First-principles data

According to HSE06, wolframite-type ScNbO4 ((001) plane strained biaxially by +3%, remaining dimensions unchanged) has a calculated VBM–CBM gap of 4.97 eV. In the lab, unstrained ScNbO4 (monoclinic wolframite-type, P2/c) shows a band gap of 4.8 eV (powder, UV-vis diffuse reflectance).

At the evGW0@r2SCAN level, MgCdTeS (space group Pm, No. 6) (strained +5.4% in shear between [001] and [010]) shows a calculated VBM–CBM gap of 2.31 eV.